Calculated properties

* Ga2PAs [C2/m], (001) surface, 13.6 Å film: PET-OMat-S (machine-learned potential) surface energy per unit area 0.85 J/m²
* TiAl (titanium monoaluminide) [#187], Sc on the Ti site, substitution level 1/18: DFT (PBE) D(E) averaged from about 0.4 eV below to about 0.4 eV above E_F 1.073 states/eV per atom
* tetragonal ferrous telluride [#129], free-standing 2D crystal, 3L: PBE+D3(BJ) D(E) averaged from about 0.2 eV below to about 0.2 eV above E_F 0.620 states/eV per atom, DOS spin polarization near E_F 19.32 %, largest single-site spin moment (m_max) 2.046 Bohr magnetons
* Bi2Se2Te, free-standing 2D crystal: DFT (PBE) theoretical largest gap near E_F 1.074 eV, theoretical HOMO-LUMO energy gap ΔE_HL 1.074 eV
* Y2AlInN4 [#25]: DFT (PBEsol) highest zone-center phonon frequency of the computed cell 622.9 1/cm
* CuP2 (copper diphosphide) [#14]: DFT (PBEsol) theoretical largest gap near E_F 0.727 eV, theoretical HOMO-LUMO energy gap ΔE_HL 0.727 eV; vs lab value: band gap = 1.55 eV (optical absorption edge at room temperature)
* Ag5Cl3Br2 [Immm], (100) surface, 7.8 Å film: SevenNet-0 (machine-learned potential) surface energy per unit area 0.21 J/m²
* wurtzite aluminium arsenide(10-10), 6.9 Å slab: DFT (PBE) valence band maximum below the vacuum level 5.39 eV; vs lab value: AlAs (F-43m): ionisation energy = 6 eV